When Pt4In3Sn (space group No. 69) (in the Pt4In3Ga lattice) is calculated with PET-OMAD-S (machine-learned potential) (remark: doubtful: this method may have relaxed the cell to another structure than the given one), the incompressibility is 189 GPa. We ran DFT (PBEsol) on BiO2 (space group C2/c) (+3% biaxial strain in the (100) plane) and found that its calculated minimum direct energy gap is 1.236 eV. As measured, unstrained BiO2 (monoclinic, C2/c) has an optical gap of 2.0 eV (powder, UV-Vis diffuse reflectance). When Na3SeO4F (space group No. 140) is calculated with DFT (LDA) (remark: doubtful), the hole effective mass mh* harmonically averaged over directions is 2.267 m0. We ran HSE06+D3(BJ) on NbMoSe4 (space group P-3m1) (-3% uniaxial strain along [11-20]) and found that its calculated bandgap energy is 0.00 eV. When Mg3Sc2Co2 (space group No. 12) (-2.4% axial strain in the [001] direction) is calculated with DFT (PBEsol), the density of states within about 0.2 eV of the Fermi energy is 0.693 states/eV per atom, the energy relative to the unstrained structure is 1.509 meV per atom and the σ_uniaxial (tensile > 0) is -1.190 GPa. We ran r2SCAN+SOC on CuAuSn (space group No. 139) ([100] axis strained by +3.6%, remaining dimensions unchanged) and found that its density of states within about 0.2 eV of the Fermi energy is 0.302 states/eV per atom. When C8H28F10N4O2Ti2 (space group No. 14) is calculated with DFT (PBEsol) (remark: not the ground state; without LO-TO splitting), the highest Γ-point phonon frequency is 3304 1/cm. When NbCo6Cu5 (space group No. 65) is calculated with DFT (PBEsol), the magnetic moment per atom is 0.57 μB/atom. When Al6N2P3As (space group No. 156) (at 4 gigapascals) is calculated with GAM, the optical reflectivity at a wavelength of 589 nm is 24.43 %, the refractive index n (λ = 589 nm) is 2.951, the absorption index k at 589 nm is 0.105, the refractive index n (λ = 193 nm) is 1.918 and the absorption index k at 193 nm is 2.544. When CoPt2Cu3 (space group Pmmm) (+1% biaxial strain in the (001) plane) is calculated with WC, the magnetic moment per atom is 0.40 μB/atom. When Zr6NiBi2 (space group No. 189) is calculated with HISS, the density of states within about 0.2 eV of the Fermi energy is 0.498 states/eV per atom. When Mg2AsN3 (space group No. 36) (under +3.38% shear between [100] and [001]) is calculated with DD-r2SCANH, the strong-absorption edge at α = 10 × 10⁴ cm⁻¹ is 5.995 eV, the optical reflectivity at a wavelength of 589 nm is 11.36 %, the refractive index n (λ = 589 nm) is 2.017, the absorption index k at 589 nm is 0.000, the refractive index n (λ = 193 nm) is 2.707 and the absorption index k at 193 nm is 0.309. When Ta3Mo5 (space group Imm2) (+2% biaxial strain in the (100) plane) is calculated with DFT (r2SCAN), the lattice parameter a is 3.163 Å, the unit-cell parameter b is 4.613 Å, the unit-cell edge length c is 18.52 Å, the density ρ is 12.57 g/cc, the average nearest-neighbor distance is 2.761 Å and the minimum distance from Ta to its nearest neighbors is 2.746 Å. When Ru2Ir9Co (space group No. 123) (at 1.5 gigapascals) is calculated with BLYP, the density of states within about 0.4 eV of the Fermi energy is 1.040 states/eV per atom, the spin polarisation near the Fermi level is -1.15 % and the maximum site-projected spin moment is 0.671 Bohr magnetons. When Mn2GeBr6 (space group No. 163) is calculated with PBEsol+SOC, the magnetic moment per atom is 1.11 μB/atom. We ran DFT (PBEsol) on PbHgSe2 (space group No. 12) and found that its formation energy is -0.30 eV atom⁻¹. We ran DFT (LDA) on CoRuBr6 (space group No. 12) and found that its density of states within about 0.2 eV of the Fermi energy is 1.132 states/eV per atom, its spin polarisation near the Fermi level is -63.69 % and its maximum site-projected spin moment is 1.241 Bohr magnetons. We ran DFT (PBEsol) on In3Ga4P4As3 (space group No. 160) and found that its formation energy is -0.26 eV atom⁻¹. When Ba8Sn3GeP8 (space group No. 1) ((001)-plane biaxial strain: -1.6%) is calculated with hybrid DFT (HSE06), the calculated minimum direct energy gap is 0.858 eV. We ran hybrid DFT (HSE06) on CdP2 (space group Pna21) (at 3 GPa) and found that its lattice parameter a is 9.833 Å, its unit-cell parameter b is 5.354 Å, its unit-cell edge length c is 5.111 Å, its density ρ is 4.304 g/cc, its average nearest-neighbor distance is 2.270 Å and its minimum distance from P to its nearest neighbors is 2.147 Å. Experimentally, CdP2 (Pna21) has a = 9.9, b = 5.408, c = 5.171 Å (diffraction, on the paper's own axes). Experimentally, CdP2 (α, Pna21) at ambient pressure has a density of 4.19 g/cm³ (single crystal, directly measured density). When Au2GeSe3 (space group No. 157) is calculated with DFT (r2SCAN) (remark: doubtful: it includes the strain energy of another functional's geometry), the relative energy E_rel (reference: Cc structure) is 151.4 meV per atom. When InGa3Al4As8 (space group C2) is calculated with PET-MAD-S 1.6 (machine-learned potential) (remark: without LO-TO splitting), the highest Γ-point phonon frequency is 362 1/cm. When ZnSn3O4 (space group P4mm) is calculated with N12, the calculated minimum direct energy gap is 1.330 eV. We ran ωB97X on CdZrSi2O7 (space group No. 5) and found that its calculated bandgap energy is 10.49 eV. When YZr8 (space group No. 191) (in the ScZr8 lattice) is calculated with DFT (PBEsol), the density of states within about 0.2 eV of the Fermi energy is 0.753 states/eV per atom. When AgScSe2 (space group P3m1) is calculated with hybrid DFT (HSE06), the calculated minimum direct energy gap is 2.574 eV and the hole effective mass mh* harmonically averaged over directions is 0.339 m0. We ran DFT (r2SCAN) on IrNi6Au (space group No. 123) (in the IrNi6Cu lattice) and found that its average nearest-neighbor distance is 2.481 Å and its mean distance d_avg of the 12 nearest atoms from the Au site is 2.534 Å. When CsRb3Na2Li2Te4 (space group No. 42) is calculated with DFT (PBEsol), the formation energy is -1.01 eV atom⁻¹. When Y2CoIn8 (space group No. 123) is calculated with GAM, the volume is 23.9 A^3/atom. We ran DFT (PBEsol) on FeCu7 (space group No. 139) and found that its volume is 11.4 A^3/atom. When La4Cu4O4SSe3 (space group No. 99) ([110] axis strained by +1.6%, remaining dimensions unchanged) is calculated with DFT (PBEsol), the hole effective mass mh* harmonically averaged over directions is 0.594 m0, the energy relative to the unstrained structure is 2.215 meV per atom and the σ_uniaxial (tensile > 0) is 2.713 GPa. We ran RPA@r2SCAN on Cr3Ni (space group No. 65) and found that its formation energy is 0.04 eV atom⁻¹.